{"formula": "Se2S7", "sg": "#1", "xc": "PBE+D3(BJ)", "atomic volume [Å³/atom]": 23}
{"formula": "TiMoWReS8", "sg": "#25", "xc": "r2SCAN+D3(BJ)", "atomic volume [Å³/atom]": 18}
{"formula": "Cd2Zn2S3Te", "sg": "#25", "xc": "PET-OMat-S (machine-learned potential)", "atomic volume [Å³/atom]": 25}
{"formula": "SnSiO4", "sg": "#4", "xc": "DFT-PBE", "atomic volume [Å³/atom]": 15}
{"formula": "Bi2IBr", "sg": "C2/m", "xc": "MACE-MPA-0+D3(BJ) (machine-learned potential)", "atomic volume [Å³/atom]": 38}
{"formula": "SnGeSi2O8", "sg": "Pmmm", "xc": "DFT (r2SCAN)", "atomic volume [Å³/atom]": 9}
{"formula": "Pr2O3", "sg": "P-3m1", "xc": "DFT-PBEsol", "atomic volume [Å³/atom]": 15, "experimental value": "Pr2O3 (P321): volume 15.40 Å³/atom (diffraction)"}
{"formula": "GaAl7", "sg": "#166", "xc": "DFT (LDA)", "atomic volume [Å³/atom]": 16}
{"formula": "Cs2Y2Hg2Se3S3", "sg": "#8", "xc": "MACE-MPA-0 (machine-learned potential)", "atomic volume [Å³/atom]": 32}
{"formula": "ZnS", "sg": "#136", "xc": "DFT (r2SCAN)", "atomic volume [Å³/atom]": 21, "experimental value": "ZnS (8-layer polytype, P63mc): volume 19.71 Å³/atom (diffraction)"}
{"formula": "MgZnO2", "sg": "P3m1", "xc": "r2SCAN+D3(BJ)-ATM", "atomic volume [Å³/atom]": 12}
{"formula": "Ga5AlSb6", "sg": "#21", "xc": "DFT-PBE", "atomic volume [Å³/atom]": 30}
{"formula": "CsK3", "sg": "#123", "xc": "DFT-PBEsol", "atomic volume [Å³/atom]": 78}
{"formula": "Co4IrPtNi2Si8", "sg": "#8", "xc": "DFT-PBEsol", "atomic volume [Å³/atom]": 12}
{"formula": "alpha-Ca", "xc": "AM05", "atomic volume [Å³/atom]": 41, "experimental value": "volume 43.63 Å³/atom (299 K, diffraction)"}
{"formula": "SnHfSiO6", "sg": "#3", "xc": "DFT-PBEsol", "atomic volume [Å³/atom]": 20}
{"formula": "Li2ClF", "sg": "P4/mmm", "xc": "DFT (LDA)", "atomic volume [Å³/atom]": 12}
{"formula": "Sc2AlGaN4", "sg": "#8", "xc": "PET-MAD-S 1.6 (machine-learned potential)", "atomic volume [Å³/atom]": 10}
{"formula": "Co2PdPt3Ni2", "sg": "#38", "xc": "PET-OMat-S (machine-learned potential)", "atomic volume [Å³/atom]": 13}
{"formula": "WMoN2", "sg": "#156", "xc": "DFT (r2SCAN)", "atomic volume [Å³/atom]": 12}
{"formula": "SnGeO4", "sg": "#14", "xc": "MACE-MPA-0+D3(BJ) (machine-learned potential)", "atomic volume [Å³/atom]": 11}
{"formula": "ZrTiN2", "sg": "P4/mmm", "xc": "DFT-PBE", "atomic volume [Å³/atom]": 11}
{"formula": "beta-Ge3N4", "xc": "PBE+D3", "atomic volume [Å³/atom]": 13}
{"formula": "BePdF6", "sg": "R-3", "xc": "DFT-PBE", "atomic volume [Å³/atom]": 11}
{"formula": "SnGeSi4", "sg": "#20", "xc": "GFN1-xTB (tight binding)", "atomic volume [Å³/atom]": 24}
{"formula": "FePd", "sg": "#194", "xc": "MEAM (force field)", "atomic volume [Å³/atom]": 14}
{"formula": "MgZnSi2O6", "sg": "#146", "xc": "revPBE+D3", "atomic volume [Å³/atom]": 9}
{"formula": "In2GaSb3", "sg": "Imm2", "xc": "DFT (r2SCAN)", "atomic volume [Å³/atom]": 33}
{"formula": "TaNb5CN2", "sg": "#8", "xc": "PET-OMat-S (machine-learned potential)", "atomic volume [Å³/atom]": 14}
{"formula": "In2GaSe4", "sg": "P3m1", "xc": "optB88-vdW", "atomic volume [Å³/atom]": 29}
{"formula": "K3SbS4", "sg": "I-43m", "xc": "PBE+D4", "atomic volume [Å³/atom]": 29, "experimental value": "K3SbS4 (Cmc21): volume 29.12 Å³/atom (diffraction)"}
{"formula": "In2SeS", "sg": "P-3m1", "xc": "DFT (LDA)", "atomic volume [Å³/atom]": 27}